Calculated properties

crystal & symmetry & system & theory & remark & result & lab value \\
\hline
C9H10N2 & P2_1, No. 4 & - & rVV10 & doubtful & hole eff. mass (directional harmonic avg.) 2.998 m_e & - \\
RbCrF3 & C2/m, No. 12 & - & DFT (PBEsol) & - & largest on-site spin moment 3.454 μ_B & - \\
Hg2PbSiP4 & I-4 & - & SG4 & - & bulk modulus 70 GPa & - \\
RuNi3Si2 & P-6m2, No. 187 & - & optB88-vdW & - & D(E) averaged from about 0.2 eV below to about 0.2 eV above EF 0.588 states/eV per atom & - \\
Co2Pt2Ni3 & Cm, No. 8 & - & SevenNet-l3i5 (machine-learned potential) & without LO-TO splitting & maximum zone-center phonon frequency (no LO-TO splitting) 254 cm^-1 & - \\
Mg2Hg3Zn2Te7 & R3m, No. 160 & -0.75% biaxial strain in the (10-10) plane & DFT (r2SCAN) & - & cell length a 4.544 Å; lattice parameter c 77.43 Å; ρ 6.068 g/cm3; ⟨dNN⟩ 2.742 Å; shortest Zn–neighbor distance in the first coordination shell 2.652 Å; distance from Zn to its farthest first-shell neighbor 2.734 Å & - \\
Na2Ta2Se3S & P3m1, No. 156 & +2% biaxial strain in the (0001) plane & hybrid DFT (HSE06) & - & computed electronic band gap 0.92 eV & - \\
Ba2TlSbO6 & P4/mmm, No. 123 & P4/mmm order with 67% unlike pairs & PET-MAD-S 1.6 (machine-learned potential) & - & volume 15.1 Å3/atom & - \\
EuPtAl2 & Cmcm, No. 63 & - & HSE12s & - & volume 21.9 Å3/atom & - \\
Ba2Pt3HgSn4 & P-4m2, No. 115 & - & DFT (r2SCAN) & - & volume 25.2 Å3/atom & - \\
NdIrAs & I4_1md, No. 109 & on the lattice of NdIrP & MS-B86bl & - & net magnetization 1.07 μ_B/atom & - \\
Ba2PdO3 & Immm, No. 71 & - & DFT (r2SCAN) & - & volume 17.5 Å3/atom & volume = 17.39 Å³/atom (diffraction) \\
KH2PO3Te & Cm, No. 8 & - & GW (G0W0 from PBE) & - & computed Eg^dir 5.447 eV & - \\
Al5InP2As4 & P3m1, No. 156 & +2% uniaxial strain along [1-100] & DD-r²SCANH & - & computed Eg^dir 2.130 eV & - \\
ZnTiF6 & R-3 & - & DFT (r2SCAN) & - & ΔEf -3.29 eV atom⁻¹ & - \\
Sr2CoPd3Al4 & P-4m2, No. 115 & on the lattice of Sr2CoPd3Ga4 & DFT (PBEsol) & - & ⟨dNN⟩ 2.650 Å; average first-shell bond length around the Al site 2.505 Å & - \\